[DFT (r2SCAN)] Ag4TeSe5 (I4/m, #87), (0 0 1) surface plane: E_vac − EF = 4.86 eV
[an optimally tuned hybrid with spin-orbit coupling] Ca3MgTe4 (Cmmm, #65): computed band gap = 2.49 eV
[the study of a defect (r2SCAN, against HSE06's band edges)] dimagnesium carbide (Mg2C) (Fm-3m, #225), Fe at an interstitial site (Fe_i): E_f(defect) at EF = (EV + EC)/2 for the most favorable chemical potentials = 3.60 eV, energy to form the interstitial from its elemental reservoir at a mid-gap Fermi level = 3.60 eV
[r2SCAN+U] Mn(BF4)F (Pnma, #62): atomic volume = 13.1 Å3/atom
[r2SCAN+rVV10] Sn5SbTe4 (I4/m): E_form = -0.21 eV/atom
[DFT (r2SCAN)] SrMg9In3 (C2/m, #12): E_form = -0.15 eV/atom
[DFT-PBEsol] MgRh3 (Imm2, #44): compression modulus = 209 GPa
[r2SCAN+rVV10] CdZnTeSe (R3m): E_form = -0.57 eV/atom
[HSE06, as a correction to r2SCAN+rVV10] AgInTeSe (I212121, #24), (1 1 0) surface plane: HSE06 E_vac − E_VBM at the most stable surface = 5.70 eV, depth of the HSE06 conduction band minimum below the vacuum level = 4.66 eV
[DFT (r2SCAN)] Zr2CSe MAX phase (P63/mmc): surface energy of the most stable facet and termination = 1.45 J m⁻², Φ (lowest-energy face, lowest-energy termination) = 5.02 eV
[DFT (r2SCAN)] Sr2MgTeO6 (C2/m), (110) surface: ionization potential (IP) = 4.58 eV
[DFT (r2SCAN)] rhombohedral Sb2Te3 (R-3m), element: Sb: average screening contribution to the Sb 3d5/2 shift = 0.24 eV
[DFT (r2SCAN)] Sc4SeS4 (C2/m, #12), (3 1 -2) surface plane: r2SCAN energy change on adsorption of H2 without dissociation = -0.19 eV
[DFT (r2SCAN)] inverse spinel magnesium orthostannate (Imma, #74), (1 1 0) surface plane (remark: may be polar): γ_surf = 1.91 J m⁻²
[a fit to the RPA's screening (on r2SCAN's bands)] SbAs3Se6 (P21/m, #11): inverse screening length = 1.19 Å⁻¹
[DFT (r2SCAN)] ZrOs2 (P63/mmc), (10-13) surface: γ_surf = 2.78 J m⁻²
[r2SCAN+rVV10] PbMgCdO4 (P4122), (001) surface: semilocal ionization energy = 6.26 eV, electron affinity at the semilocal level = 5.05 eV
[the study of adsorption in HSE06 (starting from r2SCAN's structures)] InZr4S8 (R-3m, #166), (0001) surface plane: hydrogen adsorption energy calculated with the HSE06 hybrid functional = 1.00 eV
[r2SCAN with independent particles and HSE06's gap, where absorption reaches 1 per μm] BaYCuS3 (Cmcm, #63), gap: HSE06, wavelength: 589, thickness: 500 (remark: by direct transitions alone, 0.64 eV above the indirect gap): photon energy at α = 1 × 10⁴ cm⁻¹ = 2.75 eV
[r2SCANh] Ti15SnO32 (P-4m2): atomic volume = 11.4 Å3/atom
[hybrid DFT (HSE06)] MoO3-II (P21/m): computed band gap = 3.29 eV [expt.: MoO3 (orthorhombic alpha-MoO3, Pnma): band gap = 3.2 eV]
[the study of adsorption in HSE06 (starting from r2SCAN's structures)] LaCu2 (P6/mmm, #191), (10-11) surface plane: hydrogen adsorption energy calculated with the HSE06 hybrid functional = -0.72 eV
[DFT (r2SCAN)] YTi2N2 (Immm, #71): atomic volume = 13.8 Å3/atom
[DFT (r2SCAN)] Ni2PdSi4 (R-3m, #166): modulus of rigidity (G) = 70 GPa, Young's modulus = 186 GPa